Simulation summary

ordered Sc0.5Al0.5N (space group P3m1, #156), uniaxially strained by -2.25% along [11-20], zero transverse strain / evGW@r2SCAN / calculated smallest direct gap: 5.112 eV
GeSi2 (space group I41/amd, #141) / r2SCAN (remark: doubtful: two programs disagree under PBEsol) / lattice thermal conductivity along the c axis at 300 K: 50.21 W/(m K) / mean lattice thermal conductivity at 300 K with a single isotope of each element: 83.72 W/(m K)
omega-Ti, ε_[0001] = +1.5%, uniaxial / SCAN / volume: 17.1 Å³/atom; vs measured: unstrained Ti (P63/mmc): volume 17.66 Å³/atom (diffraction)
B3 BeSe, +1.2% biaxial strain parallel to (111) / GFN1-xTB (tight binding) (remark: without LO-TO splitting) / highest zone-center phonon frequency: 547 cm-1; vs measured: BeSe (F-43m): highest zone-centre phonon 501 cm⁻¹ (film, Raman scattering)
rubidium potassium iridium bromide (Rb2KIrBr6) (space group Fm-3m, #225) / MS-PBEl / volume: 36.8 Å³/atom
calcium copper aluminum germanide (CaCuAl4Ge2) (space group R-3m, #166) / r2SCAN+rVV10+SOC / volume: 19.1 Å³/atom
Be4Se3O (space group P-43m, #215) / PBEsol / calculated smallest direct gap: 1.561 eV
ScPtRhZn intermetallic (space group I-4m2, #119) / HSE06 / density of states within about 0.2 eV of the Fermi level: 0.301 states/eV per atom / mean Fermi velocity: 4.937 10⁵ m/s
magnesium chromium oxide (MgCr2O5) (space group Cmcm, #63) / r2SCAN / formation energy: -2.21 eV/atom
Zr3Al intermetallic (space group P63/mmc, #194) / TASK / density of states within about 0.2 eV of the Fermi level: 0.741 states/eV per atom
La2MnO4 (space group I4/mmm), at 16 GPa / r2SCAN / volume: 13.2 Å³/atom
actinium oxide (Ac2O3) (space group P-3m1, #164) / PBEsol / volume: 17.8 Å³/atom; vs measured: volume 18.16 Å³/atom (diffraction)
HfS2 (space group Fd-3m) / HSE06 / calculated band gap: 1.42 eV; vs measured: HfS2 (P-3m1): band gap 1.96 eV
Hf3Zn2Ga intermetallic (space group P-3m1, #164) / BEEF-vdW / volume: 18.3 Å³/atom
La2YTl3S3TeSe2 (space group P1) / MACE-MPA-0 (machine-learned potential) / volume: 31.4 Å³/atom
silver copper manganese oxide (AgCuMn2O4) (space group P-6m2, #187) / PBEsol (remark: not the ground state) / density of states within about 0.2 eV of the Fermi level: 0.482 states/eV per atom / spin polarisation near the Fermi level: 84.07 % / elastic constant C11: 80.75 GPa / elastic constant C12: 173.8 GPa / elastic constant C13: 127.2 GPa / elastic constant C33: 386.2 GPa
indium gallium aluminum phosphide (InGaAlP3) (space group C2221, #20) / PET-OMAD-S+D3(BJ) (machine-learned potential) (remark: without LO-TO splitting) / highest zone-center phonon frequency: 431 cm-1
ZrCu5P (space group P4/mmm) / HSE06 / calculated band gap: 0.00 eV
9R-ZnS / PBEsol / volume: 19.2 Å³/atom; vs measured: ZnS (16-layer polytype, P63mc): volume 19.78 Å³/atom (diffraction)
Ga4As3Sb (space group R3m) / HSE06 / volume: 24.4 Å³/atom
calcium manganese oxide (CaMn2O8) (space group P-3m1, #164) / r2SCAN+rVV10 / formation energy: -1.65 eV/atom
fluorite-type PtSn2 (space group Fm-3m), +2% biaxial strain in the (111) plane / OFR2 / density of states within about 0.2 eV of the Fermi level: 0.357 states/eV per atom / mean Fermi velocity: 8.501 10⁵ m/s / energy relative to the unstrained cell: 8.272 meV/atom / mean in-plane stress, positive in tension: 2.725 GPa
silver aluminum boride (AgAlB4) (space group P6/mmm, #191) / PBEsol / formation energy: 0.15 eV/atom
yttrium ruthenium silicide (Y2RuSi) (space group Amm2, #38) / PBEsol / phonon-limited resistivity at 300 K: 51.7 μΩ cm